With SCAN+rVV10, we obtain for Ba3PtAu2As3 in R32, #155 an atomic volume of 26 Å³/atom. Calculations on ordered Al0.75Ga0.25Te in Pm-3m, #221 with HISS yield an atomic volume of 24 Å³/atom. Calculations on zinc-blende GaAs in F-43m (+1.5% uniaxial strain along [001]) with r2SCAN meta-GGA yield an atomic volume of 23 Å³/atom. In experiments on unstrained GaAs (F-43m), the volume is 22.59 Å³/atom (diffraction). With rVV10, we obtain for ZrP2O6F2 in P-3m1, #164 (+3% biaxial strain in the (0001) plane) an atomic volume of 14 Å³/atom. With r2SCAN meta-GGA, we obtain for Ca2ZnNi2 in Immm an atomic volume of 19 Å³/atom. With DFT (PBEsol), we obtain for ordered Zn0.8Cd0.2S in I-4m2, #119 an atomic volume of 20 Å³/atom. Calculations on In5AlN3P3 in P3m1, #156 with r2SCAN+SOC yield an atomic volume of 19 Å³/atom. With r2SCAN meta-GGA, we obtain for Pd5Sn7 in I4mm, #107 (-3% uniaxial strain along [100]) an atomic volume of 21 Å³/atom. With DFT (PBEsol), we obtain for PbSeS in Pmn21, #31 an atomic volume of 29 Å³/atom. Calculations on Ga7P5Sb2 in R3m, #160 with DFT (PBEsol) yield an atomic volume of 22 Å³/atom. Calculations on scheelite-type lutetium arsenate with r2SCAN+D3(BJ)-ATM yield an atomic volume of 11 Å³/atom. Experiment gives LuAsO4 (I41/amd) a volume of 12.53 Å³/atom (diffraction). Calculations on In3P2Sb in I-4m2 (at 3 GPa) with r2SCAN meta-GGA yield an atomic volume of 27 Å³/atom. With DFT (PBEsol), we obtain for BeZn2Te3 in Cmc21, #36 an atomic volume of 26 Å³/atom. Calculations on Ni2AuZn in C2/m, #12 with HSE06 hybrid DFT (remark: doubtful: the cell isn't fully relaxed) yield an atomic volume of 14 Å³/atom. Calculations on CsRbCa2Bi2 in P4mm, #99 with MACE-MPA-0 (machine-learned potential) yield an atomic volume of 44 Å³/atom. Calculations on Mg4GeSe5 in I4/m, #87 (+1% biaxial strain in the (001) plane) with MACE-MPA-0 (machine-learned potential) yield an atomic volume of 22 Å³/atom. Calculations on ZrVBr6 in P-31m, #162 (at 1.5 GPa) with r2SCAN+D3(BJ) yield an atomic volume of 28 Å³/atom. Calculations on Ba2ScHfO6 in Fm-3m, #225 with DFT-LDA yield an atomic volume of 14 Å³/atom. Calculations on Ag2SiS3 in Cc, #9 with HISS yield an atomic volume of 21 Å³/atom. Calculations on Hf3Te2Se in R32 with r2SCAN meta-GGA yield an atomic volume of 22 Å³/atom. Calculations on MgYAlGe2 in P3m1, #156 with MS-B86bl yield an atomic volume of 22 Å³/atom. Calculations on GaIn2BAs4 in P3m1, #156 with r2SCAN-L yield an atomic volume of 24 Å³/atom. With PET-OMAD-S (machine-learned potential), we obtain for CuAgGa2Br8 in C2, #5 an atomic volume of 31 Å³/atom. With DFT-LDA, we obtain for zirconium carbosulfide MAX phase in P63/mmc, #194 an atomic volume of 15 Å³/atom. Measurements on it find a volume of 15.12 Å³/atom (diffraction).